Simulation summary

At the LDA level, orthorhombic GeS [Pnma] (+1% uniaxial strain along [001]) shows a calculated smallest direct gap of 1.027 eV. Experiment gives unstrained GeS (Pnma) a smallest direct gap of 1.6 eV (single crystal, room-temperature absorption). According to HSEsol, rhombohedral GaAl4PAs4 [R3m] has a calculated smallest direct gap of 2.023 eV. At the LDA level, monoclinic GeSi2O6 [C2] shows a calculated smallest direct gap of 4.798 eV. At the PBE level, monoclinic Mg2SnSiN4 [C2] shows a calculated smallest direct gap of 2.171 eV. At the HSE06@PBE level, tetragonal HfSnSi2O8 [I-4m2] (+1.5% [100]/[001] shear strain) shows a calculated smallest direct gap of 4.402 eV. At the WC level, a 2D sheet of SnPbSSe shows a calculated smallest direct gap of 0.860 eV. According to revTPSS, rhombohedral AgTaO3 [R-3c] (+1.5% axial strain along [0001] at fixed cross-section) has a calculated smallest direct gap of 1.870 eV. According to B3LYP, trigonal Cs4WTeO6 [P3] (+6.75% [1-100]/[11-20] shear strain) has a calculated smallest direct gap of 3.869 eV.